| formula | space group | system | functional | remark | calculated E_gap [eV] | lab value |
|---|---|---|---|---|---|---|
| strontium lead hafnium oxide SrPb2Hf3O9 | No. 65 | - | DFT-PBEsol | - | 3.0 | - |
| gallium aluminum antimonide Ga2Al5Sb7 | No. 160 | biaxially strained by -1% in the (0001) plane | DFT-HSE06 | - | 1.4 | - |
| Sc-Ir-Co compound Sc6IrCo5 | No. 65 | - | HSE12s | - | 0.0 | - |
| potassium hexafluoroplatinate | No. 164 | - | DFT (LDA) | - | 2.4 | - |
| tin monophosphide | No. 36 | - | r2SCAN+D3(BJ) | - | 0.9 | - |
| calcium ruthenium lead oxide CaRuPb2O6 | No. 148 | 57% unlike-species pairs, R-3 ordering | r2SCAN+rVV10 | - | 0.0 | - |
| C17H10N5O8Se4 | No. 2 | - | optB88-vdW | - | 0.8 | - |
| gallium aluminum arsenide Ga2AlAs3 | No. 119 | biaxially strained by +1.2% in the (001) plane | HSE06@PBE | - | 1.4 | - |
| Mo1 S1 Se3 Sn1 | No. 6 | - | optB88-vdW | - | 0.0 | - |
| GeBr4 | C2/c | at 8 GPa | GW (G₀W₀@HSE06) | - | 4.9 | - |
| Mg1 N1 O1 Y1 | No. 29 | - | DFT-PBEsol | - | 0.6 | - |
| Cs1 F2 I1 | No. 166 | - | DD-r2SCANH | - | 6.2 | - |
| Ag-Ti compound AgTi4 | No. 166 | - | HSEsol | - | 0.0 | - |
| Na4Li4HfSnO8 | P-1 | - | HLE16 | - | 3.7 | - |
| barium scandium oxide Ba3Sc4O9 | No. 148 | - | DFT-HSE06 | - | 5.3 | - |
| magnesium copper oxide MgCu2O3 | No. 65 | - | DFT-HSE06 | - | 0.0 | MgCu2O3 (Pmmn): band gap = 1.0 eV |
| S2 Se1 Te1 W2 | No. 156 | - | GW (G₀W₀@LDA) | doubtful: the step to a band edge, which was taken from another method's bands, may not hold here | 1.2 | - |
| C18H12P4 | P-1 | at 2 GPa | HSE06+D3 | - | 0.9 | - |
| Rb2SI4 | I4/mmm | - | DFT (LDA) | - | 1.5 | - |
| gamma-selenious anhydride | - | biaxially strained by -1% in the (001) plane | HSE06+D3(BJ) | - | 5.2 | - |
| Al2 As1 Ca4 Ge2 P1 | No. 6 | same cell size and shape as Sr4Al2Ge2AsP | DFT-r2SCAN | - | 0.5 | - |
| C8H7ClO2Ru | P-1 | at 4 GPa | rVV10 | doubtful: the cell isn't fully relaxed | 2.3 | - |
| InAl3Sb4 | Fmmm | - | WC | - | 0.0 | - |
| BaSr2RuSb2O6 | P3m1 | +2% biaxial strain in the (0001) plane | DFT-PBEsol | - | 0.0 | - |
| praseodymium iron carbide PrFe2C2 | No. 139 | - | WC | - | 0.0 | - |
| Sr-Ag-Cu compound Sr4AgCu3 | No. 25 | uniaxial strain ε = +1% along [100] | DFT-PBEsol | - | 0.0 | - |
| strontium nickel oxide SrNi3O4 | No. 65 | - | WC | - | 0.0 | - |
| Hf2 S7 Se1 Zr2 | No. 8 | P = 2 GPa | DFT-HSE06 | - | 1.0 | - |
| Ge4 S1 Se1 Sn4 Te6 | No. 6 | biaxially strained by -2% in the (001) plane | PBE0 | doubtful | 0.8 | - |
| hafnium zirconium nitride HfZr5N6 | No. 189 | - | HISS+SOC | - | 0.0 | - |
| Zr-Ta-V compound ZrTaV6 | No. 38 | - | HSEsol | - | 0.0 | - |
| Mg-W-Pd compound Mg3WPd12 | No. 123 | - | r2SCAN+rVV10 | - | 0.0 | - |